Simulation summary

Calculations on CsNa2Mn2F7 (space group I4/mmm) with PBE+U yield a net magnetization of 0.0 μB/atom.
Calculations on ZnAl4As4S (space group R3m, no. 160) with HSE06 yield an elastic stiffness constant C33 of 147.7 GPa, an elastic stiffness constant C44 of 37.03 GPa, a polycrystalline Poisson's ratio ν (Hill average) of 0.261, a polycrystalline longitudinal sound velocity of 5.896 km/s, an aggregate shear-wave velocity V_S of 3.353 km/s and an elastic-constant Debye temperature T_D of 393.5 K.
Calculations on FeIn2 (space group Fddd) with HSE06 (remark: not the ground state) yield a net magnetization of 0.9 μB/atom.
Calculations on Ag3GeS4 (space group Pmn21, no. 31) (uniaxial strain ∥ [001]: -1%) with PET-MAD-S 1.6 (machine-learned potential) yield a cell volume per atom of 22 Å³ per atom.
Calculations on Au2AsPS8 (space group P-4, no. 81) with MACE-MPA-0 (machine-learned potential) yield a lowest Γ-point phonon frequency excluding acoustic modes (imaginary reported as negative) of 38.21 cm-1.
With HSE06, we obtain for Ta5Nb4 (space group Fmmm, no. 69) (uniaxial strain ∥ [010]: -2.25%) a density of states N(E) averaged over approximately E_F ± 0.2 eV of 1.075 states/eV per atom, a strain energy E_s of 5.016 meV/atom and a uniaxial stress σ (positive in tension) of -3.618 GPa.
Calculations on arsenic trifluoride (space group P63/mmc, no. 194) with r²SCAN yield a hole effective mass (harmonic mean over directions) of 1.377 m_0 and a 50th-percentile optical transition energy of 6.909 eV.
Calculations on C18H16S2 (space group P21/c, no. 14) with HSEsol yield an electron effective mass m* of 2.59 m_0.
With r²SCAN, we obtain for Zr2SiC (space group P63/mmc, no. 194) a lattice parameter a of 3.325 Å, a length of lattice vector c of 13.56 Å, a density ρ of 5.694 g/cm3, a mean nearest-neighbour distance of 2.446 Å, a minimum distance from C to its nearest neighbors of 2.313 Å and a longest C bond length in the first coordination shell of 2.313 Å.
Calculations on Ba2CdN2 (space group I4/mmm, no. 139) (uniaxial strain ∥ [110]: +0.5%) with PBEsol yield a cell volume per atom of 23 Å³ per atom.
With PET-MAD-S 1.6 (machine-learned potential), we obtain for Sc5Sb4S (space group Immm, no. 71) (uniaxial strain ∥ [010]: -1.6%) a strain energy E_s of 3.103 meV/atom and a uniaxial stress σ (positive in tension) of -2.629 GPa.
With TM, we obtain for α-WB (space group I41/amd) (+4.5% uniaxial strain along [100]) a 589 nm reflectivity of 61.21 %, a n at 589 nm of 3.411, an imaginary refractive index (589 nm) of 3.964, a n at 193 nm of 2.208 and an imaginary refractive index (193 nm) of 2.558.
Calculations on Sr2LaWO6 (space group C2/m, no. 12) with r²SCAN yield a formation energy of -3.0 eV/atom.
Calculations on Ca2SnO4 (space group Pbam) (+3% biaxial strain in the (001) plane) with HSE06+BSE yield a n at 589 nm including e–h interaction of 2.031.
Calculations on Fe2CoNi (space group P-6m2) with EAM (force field) (remark: without LO-TO splitting) yield a maximum zone-center phonon frequency (no LO-TO splitting) of 295 cm-1.
With r²SCAN, we obtain for LiCa5Hg5Sn (space group Imm2, no. 44) a density ρ of 7.203 g/cm3, a mean nearest-neighbour distance of 3.131 Å, a lattice parameter a of 5.196 Å, a unit cell dimension b of 15.68 Å, a length of lattice vector c of 7.523 Å and an average distance from the Hg site to its first coordination shell of 3.326 Å.
With GFN1-xTB (tight binding), we obtain for 4H-SiC (space group P63mc) (+1.2% shear strain between [1-100] and [0001]) a hole effective mass (harmonic mean over directions) of 1.035 m_0, a strain energy E_s of 0.584 meV/atom and a shear stress τ of 1.367 GPa. Experiment gives unstrained SiC (4H, P63mc) a hole mass of 1 m_e (300 K).
Calculations on BaCoBi2 (space group Cmcm) (spins alternating (001) planes) with PBEsol yield a density of states N(E) averaged over approximately E_F ± 0.4 eV of 0.773 states/eV per atom, a maximum local spin moment of 0.000 Bohr magnetons and a total energy with respect to the ferromagnetically initialised solution of 6.41 meV per Co atom.
Calculations on a sheet of AmOI with WC (remark: doubtful) yield a density of states N(E) averaged over approximately E_F ± 0.2 eV of 1.743 states/eV per atom and a spin polarization P close to the Fermi level of 100 %.
Calculations on potassium hexachlorotantalate(IV) (space group Fm-3m, no. 225) with r²SCAN yield a theoretical band gap of 0.0 eV.
With SevenNet-l3i5 (machine-learned potential), we obtain for MgTiNi4 (space group F-43m, no. 216) (in the unit cell of MgZrNi4) a G_H of 47.61 GPa, a Hill-averaged Young's modulus of 125.7 GPa, an elastic stiffness constant C11 of 163.3 GPa, an elastic stiffness constant C12 of 92.74 GPa, an elastic stiffness constant C44 of 58.22 GPa and a polycrystalline Poisson's ratio ν (Hill average) of 0.320.
With LDA, we obtain for Mo5Al2C2N (space group R-3m) a density of states N(E) averaged over approximately E_F ± 0.2 eV of 0.818 states/eV per atom.
Calculations on Pb2ZrTaO6 (space group Fm-3m, no. 225) with r²SCAN yield a cell volume per atom of 14 Å³ per atom.
With HSE06, we obtain for Ga5N2P2As (space group Imm2, no. 44) (uniaxial strain ∥ [010]: -2%) a theoretical smallest valence-to-conduction band gap at the same k-point of 1.110 eV.
Calculations on C12H14Cl2N2O8 (space group P-1, no. 2) (pressure: 4.5 GPa) with PET-OMat-S+D3(BJ) (machine-learned potential) yield a cell volume per atom of 8 Å³ per atom. Experimentally, C12H14Cl2N2O8 (P-1) at ambient pressure has a volume of 10.17 Å³/atom (120 K, diffraction).
With GW (G0W0@PBEsol), we obtain for Tl5Br4I (space group C2/m, no. 12) (biaxially strained by +3% in the (001) plane, cell otherwise fixed) a theoretical band gap of 3.3 eV.
Calculations on Y4IrS3 (space group Cmmm, no. 65) with r²SCAN yield a lattice parameter a of 8.040 Å, a unit cell dimension b of 11.30 Å, a length of lattice vector c of 3.923 Å, a density ρ of 5.999 g/cm3 and a mean nearest-neighbour distance of 2.779 Å.
With GFN1-xTB (tight binding), we obtain for MgPb3Se2Te2 (space group Cmmm, no. 65) a cell volume per atom of 26 Å³ per atom.
With PBEsol, we obtain for CrNiSn (space group F-43m, no. 216) (remark: not the ground state) an elastic stiffness constant C12 of 86.01 GPa, an elastic stiffness constant C44 of 45.20 GPa, a maximum local spin moment of 2.264 Bohr magnetons, a polycrystalline Poisson's ratio ν (Hill average) of 0.327, a polycrystalline longitudinal sound velocity of 4.750 km/s and an aggregate shear-wave velocity V_S of 2.410 km/s.
With r2SCAN+rVV10, we obtain for SnGe8C (space group R3m, no. 160) (remark: doubtful: the k-mesh, or the interpolation on it, may be too coarse) a density of states N(E) averaged over approximately E_F ± 0.2 eV of 0.078 states/eV per atom.
Calculations on C8H6Te2 (space group P21/c, no. 14) with rVV10 yield a lowest Γ-point phonon frequency excluding acoustic modes (imaginary reported as negative) of 29.44 cm-1.
With r²SCAN, we obtain for CaBiTe2Br (space group C2/m) an electron effective mass m* of 0.27 m_0.